Calculations on rhombohedral perovskite BiAlO3 with MACE-MPA-0+D3(BJ) (machine-learned potential) yield a ΔHf of -2.34 eV atom⁻¹.
Calculations on CaFe2F8 (I422) with r2SCAN yield a largest on-site spin moment of 4.270 μB.
Calculations on GeSi3 (P2/m) (-1.6% biaxial strain in the (100) plane) with r2SCAN yield a distance from silicon to the furthest atom in its first coordination sphere of 2.378 Å and a strain along the (100) plane normal of 0.658 %.
Calculations on W2SeTe3 (P3m1, #156) (uniaxial ε_[1-100] = -4.5%, ε⊥ = 0) with rev-vdW-DF2 yield an E_strained − E_unstrained of 25.37 meV atom⁻¹ and a uniaxial stress σ (positive in tension) of -7.823 GPa.
With r2SCAN, we obtain for wurtzite BP (-3% [11-20] uniaxial strain) a calculated band-gap energy of 0.89 eV. As measured, unstrained BP (adamantine, F-43m) has a band gap of 2.0 eV (300 K).
With MS2, we obtain for wurtzite ZnS (P63mc) (+1% uniaxial strain along [0001], other dimensions held) a calculated minimum vertical band gap of 2.496 eV. Measurements on unstrained ZnS (2H, P63mc) find a band gap of 3.91 eV (2 K, gap at Gamma).
Calculations on MgCdSSe (R3m, #160) with PBEsol yield a ΔHf of -0.93 eV atom⁻¹.
With LDA, we obtain for LiNbO3 (R-3c, #167) a volume per atom of 9.0 Å3/atom. As measured, it has a volume of 10.29 Å³/atom (diffraction).
Calculations on Ti2SiGe (Pmma, #51) (biaxially strained by +1.5% in the (100) plane) with LDA yield a density of states N(E) averaged over approximately EF ± 0.2 eV of 0.433 states/eV per atom, an E_strained − E_unstrained of 2.353 meV atom⁻¹ and an average in-plane stress (tensile positive) of 1.771 GPa.
Calculations on Pb2Si2Ge3C (Fmm2, #42) with PET-OMat-S (machine-learned potential) yield a wavenumber of the lowest-lying optical phonon at the Brillouin zone centre (negative if imaginary) of -44.00 cm⁻¹.
Calculations on rhombohedral GeTe with rev-vdW-DF2 yield a ΔHf of -0.11 eV atom⁻¹. As measured, GeTe (R3m) has a formation enthalpy of -7.8 kcal/mol (298 K).
With MS2, we obtain for a sheet of BiSbTe3 a calculated minimum vertical band gap of 1.046 eV.
Calculations on α-MoCl3 (C2/m, #12) (biaxially strained by -2.4% in the (001) plane) with rVV10 yield a unit-cell edge length a of 6.002 Å, a b of 9.617 Å, a unit-cell edge length c of 6.375 Å, a crystallographic density Dx of 3.820 g/cm^3, an average nearest-neighbour interatomic distance of 2.426 Å and a shortest center-to-vertex distance in the Cl coordination polyhedron of 2.390 Å. As measured, MoCl3 (C2/m) has a = 6.112, b = 9.782, c = 6.315 Å (300 K, powder X-ray diffraction, on the paper's own axes). As measured, unstrained MoCl3 (α, C2/m) has a density of 3.74 g/cm³.
With PBE, we obtain for Li2MnCoP2 (P-4m2) a ΔHf of -0.69 eV atom⁻¹.
With SevenNet-l3i5+D3(BJ) (machine-learned potential), we obtain for WMoSe4 (P-6m2, #187) (under +3.6% shear between [1-100] and [11-20]) an E_strained − E_unstrained of 3.171 meV atom⁻¹ and a shear stress component of 1.410 GPa.
Calculations on LaYGa2O6 (I-42m, #121) with r2SCAN (remark: doubtful) yield an orientationally averaged effective hole mass (harmonic average) of 0.869 mₑ.
With PBEsol, we obtain for CuFCl (F-43m, #216) a density of states N(E) averaged over approximately EF ± 0.2 eV of 2.437 states/eV per atom, a mean magnitude of the group velocity on the Fermi surface of 0.653 10⁵ m/s and a largest on-site spin moment of 0.000 μB.
With r2SCAN, we obtain for TaWMo2Te8 (P3m1) a density of states N(E) averaged over approximately EF ± 0.4 eV of 0.233 states/eV per atom.
With PET-OMat-S (machine-learned potential), we obtain for Ru2Ir2Cu3Al7 (P4mm, #99) a ΔHf of -0.58 eV atom⁻¹.
Calculations on Sc2InAlO6 (R3, #146) (biaxially strained by +1% in the (0001) plane) with r2SCAN yield an E_strained − E_unstrained of 2.812 meV atom⁻¹ and an average in-plane stress (tensile positive) of 4.225 GPa.
Calculations on Ba2ZrTaO6 (P4/mmm, #123) with PBE yield a density of states N(E) averaged over approximately EF ± 0.2 eV of 0.200 states/eV per atom.
With PBE, we obtain for TiMo2NiGe8 (Pm) a density of states N(E) averaged over approximately EF ± 0.4 eV of 0.367 states/eV per atom.
Calculations on TiNbO4 (I-4m2, #119) (+1.6% [110] uniaxial strain) with r2SCAN yield a unit-cell edge length a of 3.919 Å, a unit-cell edge length c of 9.712 Å, a crystallographic density Dx of 4.560 g/cm^3, an average nearest-neighbour interatomic distance of 2.002 Å, a shortest center-to-vertex distance in the Ti coordination polyhedron of 2.005 Å and a distance from titanium to the furthest atom in its first coordination sphere of 2.027 Å.
Calculations on CuInF4 (C2/m, #12) (biaxially strained by -2.4% in the (001) plane) with PBEsol (remark: without LO-TO splitting) yield a highest Γ-point phonon frequency of 452 cm⁻¹.
Calculations on GeSi5 (I-4m2, #119) (biaxially strained by -0.75% in the (001) plane) with HSE06@PBE yield a calculated minimum vertical band gap of 1.234 eV.
With PBE, we obtain for tetragonal BaTiO3 (P4mm) (+2.4% uniaxial strain along [001], other dimensions held) a calculated band-gap energy of 1.76 eV. Measurements on unstrained BaTiO3 (tetragonal, P4mm) find a band gap of 3.2 eV.
With PBEsol, we obtain for AgCu2Sn (Pmn21, #31) (biaxially strained by -0.5% in the (001) plane) a unit-cell edge length a of 4.415 Å, a b of 5.000 Å, a unit-cell edge length c of 5.545 Å, a crystallographic density Dx of 9.596 g/cm^3, an average nearest-neighbour interatomic distance of 2.702 Å and a shortest center-to-vertex distance in the Cu coordination polyhedron of 2.684 Å.
Calculations on beta′-MgAg (biaxially strained by -0.75% in the (111) plane) with PBEsol yield a unit-cell edge length a of 3.270 Å, a crystallographic density Dx of 6.278 g/cm^3, an average nearest-neighbour interatomic distance of 2.825 Å, a shortest center-to-vertex distance in the Mg coordination polyhedron of 2.825 Å, a distance from magnesium to the furthest atom in its first coordination sphere of 2.852 Å and a strain along the (111) plane normal of 0.304 %. Experiment gives unstrained MgAg (beta', Pm-3m) a density of 6.05 g/cm³ (single crystal, 250 K). Experiment gives unstrained MgAg (Pm-3m) a = 3.28 Å (diffraction).
With PET-OMat-S (machine-learned potential), we obtain for hexagonal NiSe (P63/mmc) (at 3 GPa) a volume per atom of 15.0 Å3/atom. In the lab, NiSe (P63/mmc) at ambient pressure shows a volume of 15.51 Å³/atom (diffraction).
With PBEsol, we obtain for Si3Sb4 (Fd-3m, #227) (remark: doubtful) a density of states N(E) averaged over approximately EF ± 0.4 eV of 0.562 states/eV per atom.
Calculations on Pb2TiSnO6 (P4/mmm, #123) with LAK (remark: doubtful: it includes the strain energy of another functional's geometry) yield a ΔHf of -2.18 eV atom⁻¹.
With r2SCAN, we obtain for Ba2HfPbO6 (P4/mmm, #123) (uniaxial ε_[001] = +2.4%, ε⊥ = 0) (remark: doubtful) a calculated band-gap energy of 0.53 eV.